First-principles data

According to PBE+D3(BJ), CdCl2-type CdBr2 has a calculated E_g of 2.72 eV. In the lab, it shows a band gap of 4.47 eV.
At the revPBE level, WC-type NbN (No. 187) (-2% equibiaxial strain in (11-20)) shows a calculated E_g of 0.00 eV. As measured, unstrained NbN (Fm-3m) has a band gap of 0 eV (a metal, no gap).
According to LDA, CaCuN (P63/mmc) has a calculated E_g of 0.00 eV.
At the HSEsol level, hexagonal NiSe (P63/mmc) shows a calculated E_g of 0.00 eV.
According to GW (G₀W₀@PBE), rock-salt SrS (No. 225) (external pressure of 2 GPa) has a calculated E_g of 3.96 eV. As measured, SrS (Fm-3m) at ambient pressure has a band gap of 4.1 eV.
At the GW (G₀W₀@PBE) level, CdTe ([111] axis strained uniaxially by -1%) shows a calculated E_g of 1.35 eV. Experiment gives unstrained CdTe (cubic, F-43m) a band gap of 1.45 eV.
According to PBEsol+SOC, cubic antiperovskite AuK3O has a calculated E_g of 0.45 eV.
According to r2SCAN, VW3N4 (P-6m2) has a calculated E_g of 0.00 eV.
At the HSE06@PBE level, hexagonal diamond Si (P63/mmc) shows a calculated E_g of 0.96 eV. In the lab, Si (P63/mmc) shows a band gap of 1.2 eV (4-layer polytype, optical transmission).
At the revTPSS level, W3Mo (Pm-3m) shows a calculated E_g of 0.00 eV.
At the PBEsol level, WVC (No. 31) shows a calculated E_g of 0.00 eV.
At the PBE0 level, altaite (PbTe) shows a calculated E_g of 1.59 eV. In the lab, it shows a band gap of 0.31 eV (rock salt, 300 K).
According to PBE, ordered Mg2Si0.5Ge0.5 (No. 123) (remark: doubtful: so small a gap may close between the k-points) has a calculated E_g of 0.05 eV.
At the RPBE level, wurtzite MgO shows a calculated E_g of 3.41 eV. In the lab, MgO (rocksalt, Fm-3m) shows a band gap of 7.77 eV (300 K).
At the GW (G₀W₀@PBEsol) level, B2NP (No. 115) ([001] axis strained uniaxially by -0.5%) shows a calculated E_g of 1.30 eV.
According to AM05, MoTa (No. 129) has a calculated E_g of 0.00 eV.